First-principles data

Ta2WCo5 (Pmmm), at 4 GPa / r²SCAN / lattice parameter along the a axis 3.602 angstrom / unit-cell parameter b 3.632 angstrom / c 7.562 angstrom / ρ_calc 14.10 g/cm³ / nearest-neighbor distance averaged over all atoms 2.536 angstrom / minimum first-shell distance around Co 2.514 angstrom
CaC2-III (C2/m) / HSE06 / lattice parameter along the a axis 7.215 angstrom / unit-cell parameter b 3.838 angstrom / c 7.383 angstrom / ρ_calc 2.178 g/cm³ / nearest-neighbor distance averaged over all atoms 1.686 angstrom / angle β between the conventional lattice vectors a and c 107.1 degrees; vs measured: a = 7.226, b = 3.853, c = 7.376 Å (X-ray powder diffraction refinement, on the paper's own axes), density 2.17 g/cm³ (III, X-ray density)
TaNbS4 (P-3m1) / r2SCAN+D3(BJ) / lattice parameter along the a axis 3.326 angstrom / c 24.05 angstrom / ρ_calc 5.796 g/cm³ / nearest-neighbor distance averaged over all atoms 2.469 angstrom / minimum first-shell distance around Ta 2.467 angstrom / distance from tantalum to the furthest atom in its first coordination sphere 2.468 angstrom
CaRh3Ge2 (P6/mmm) / r²SCAN / lattice parameter along the a axis 5.634 angstrom / c 3.717 angstrom / ρ_calc 8.031 g/cm³ / nearest-neighbor distance averaged over all atoms 2.600 angstrom / minimum first-shell distance around Ca 3.253 angstrom / distance from calcium to the furthest atom in its first coordination sphere 3.717 angstrom
HfCoGe (Pnma), +2.4% biaxial strain in the (001) plane / r²SCAN / lattice parameter along the a axis 6.599 angstrom / unit-cell parameter b 3.980 angstrom / c 6.976 angstrom / ρ_calc 11.24 g/cm³ / nearest-neighbor distance averaged over all atoms 2.499 angstrom / minimum first-shell distance around Co 2.398 angstrom
TiHf2NbO8 (Cm) / r²SCAN / lattice parameter along the a axis 10.86 angstrom / unit-cell parameter b 3.935 angstrom / c 7.877 angstrom / ρ_calc 6.616 g/cm³ / nearest-neighbor distance averaged over all atoms 2.006 angstrom / angle β between the conventional lattice vectors a and c 111.0 degrees
Rb2CdGeTe4 (I-42m) / r²SCAN / lattice parameter along the a axis 8.892 angstrom / c 7.344 angstrom / ρ_calc 4.955 g/cm³ / nearest-neighbor distance averaged over all atoms 2.917 angstrom
La2AlLuO6 (Pm), +1% uniaxial strain along [001] / PBEsol / lattice parameter along the a axis 5.833 angstrom / unit-cell parameter b 3.835 angstrom / c 7.794 angstrom / ρ_calc 5.864 g/cm³ / nearest-neighbor distance averaged over all atoms 2.019 angstrom / minimum first-shell distance around O 1.769 angstrom
Sc2OS2 (P4/nmm), +1.2% biaxial strain in the (001) plane / r²SCAN / lattice parameter along the a axis 3.674 angstrom / c 13.00 angstrom / ρ_calc 3.218 g/cm³ / nearest-neighbor distance averaged over all atoms 2.301 angstrom / minimum first-shell distance around S 2.343 angstrom / distance from sulfur to the furthest atom in its first coordination sphere 2.798 angstrom
SeO2 (Pmc21) / HSE06+D3 / lattice parameter along the a axis 5.071 angstrom / unit-cell parameter b 4.502 angstrom / ρ_calc 4.138 g/cm³ / nearest-neighbor distance averaged over all atoms 1.676 angstrom / minimum first-shell distance around O 1.617 angstrom / distance from oxygen to the furthest atom in its first coordination sphere 1.791 angstrom; vs measured: SeO2 (downeyite, P42/mbc): density 4.161 g/cm³ (X-ray)
BaCrF6 (R-3m), spins ferromagnetic / r²SCAN / lattice parameter along the a axis 7.344 angstrom / c 7.099 angstrom / ρ_calc 4.557 g/cm³ / nearest-neighbor distance averaged over all atoms 1.950 angstrom; vs measured: BaCrF6 (R-3m): a = 7.328, c = 7.137 Å (diffraction)
HgAsSb (P3m1), +1% biaxial strain in the (0001) plane / r²SCAN / lattice parameter along the a axis 4.087 angstrom / c 5.668 angstrom / ρ_calc 8.046 g/cm³ / nearest-neighbor distance averaged over all atoms 2.875 angstrom / minimum first-shell distance around Hg 3.122 angstrom / distance from mercury to the furthest atom in its first coordination sphere 3.232 angstrom
G-phase MnAl12, at 20 GPa / r²SCAN / lattice parameter along the a axis 7.054 angstrom / ρ_calc 3.583 g/cm³ / nearest-neighbor distance averaged over all atoms 2.529 angstrom / minimum first-shell distance around Al 2.529 angstrom / distance from aluminum to the furthest atom in its first coordination sphere 2.703 angstrom / (V − V_0)/V_0 -13.59 %; vs measured: MnAl12 (1/0 cubic approximant, Im-3) at ambient pressure: a = 7.5 Å
In (Pm-3n) / r²SCAN / lattice parameter along the a axis 6.002 angstrom / ρ_calc 7.053 g/cm³ / nearest-neighbor distance averaged over all atoms 3.090 angstrom; vs measured: In (face-centred tetragonal, I4/mmm): density 7.3 g/cm³ (293.2 K)
In6P4AsSb (P3m1), -2% biaxial strain in the (0001) plane / r²SCAN / lattice parameter along the a axis 4.177 angstrom / c 21.34 angstrom / ρ_calc 5.198 g/cm³ / nearest-neighbor distance averaged over all atoms 2.580 angstrom / minimum first-shell distance around In 2.557 angstrom / distance from indium to the furthest atom in its first coordination sphere 2.824 angstrom
Co2AgCu2In (P3m1) / PBEsol / lattice parameter along the a axis 4.200 angstrom / c 5.222 angstrom / ρ_calc 9.737 g/cm³ / nearest-neighbor distance averaged over all atoms 2.544 angstrom